formula & symmetry & system & measured & theory & result \\
\hline
MgH2 & Fd-3m & - & MgH2 (P42/mnm): volume = 10.27 Å³/atom (diffraction) & r2SCAN meta-GGA & volume 12.7 Å³ per atom \\
La4Al5Si3H4 & Pmm2 & element: H & - & r2SCAN meta-GGA & mean binding energy of the H 0.16 eV per atom; swelling with the H, against the emptied crystal 0.0 %; energy above rivals with all the H removed 3 meV per atom; size of the swelling with its H 0.0 %; mean binding energy of H 0.16 eV \\
NaGa3O2F6 & P-3m1 & - & - & r²SCAN0 & calculated band gap 7.64 eV \\
CsAgF2 & I4/mcm & - & - & HSE06 hybrid DFT & calculated least direct gap 3.17 eV \\
K2CaMgBi2 & Pmc21 & - & - & r²SCAN+rVV10 & volume 33.2 Å³ per atom \\
CsNa2Pb2Cl7 & I4/mmm & - & - & r2SCAN meta-GGA & volume 30.9 Å³ per atom \\
PdPtCuZn & F-43m & - & - & r2SCAN meta-GGA & density 13.14 g/cm³; energy above competing phases -14 meV/atom; cohesive energy 4.22 eV/atom; states at Fermi level 0.17 per eV per atom \\
samarium nitride (SmN) & P6_3mc & - & SmN (NaCl type, Fm-3m): density = 8.495 g/cm³ & DFT (PBE) & density 7.16 g/cm³; energy above competing phases 63 meV/atom \\
TiIr2 & Pnma & - & - & DFT (PBE) & density 16.16 g/cm³; energy above competing phases 57 meV/atom; cohesive energy 7.37 eV/atom; states at Fermi level 0.44 per eV per atom \\
sodium zirconate (Na2ZrO3) & C2/m & - & - & r2SCAN meta-GGA & volume 12.4 Å³ per atom \\
elpasolite Cs2LiLaBr6 & Fm-3m & - & - & r²SCAN+rVV10 & calculated least direct gap 4.45 eV \\
SrAu3 & P6_3/mmc & - & - & DFT (PBE) & energy of formation -0.50 eV per atom \\
calcium silicon nitride (CaSiN2) & I-42d & - & - & r²SCAN+rVV10 & density 3.36 g/cm³; cohesive energy 5.65 eV/atom \\
Ca6GaSiN2 & Fm-3m & - & - & r2SCAN meta-GGA & volume 22.4 Å³ per atom \\
AuAlO2 & I41/a & start: r²SCAN & - & G0W0 from r²SCAN & least direct gap by G0W0 from r2SCAN 1.66 eV; excess of the least direct gap over the band gap by G0W0 from r2SCAN 0.02 eV \\
AsSeI & C2 & - & - & r²SCAN+rVV10 & calculated least direct gap 1.67 eV \\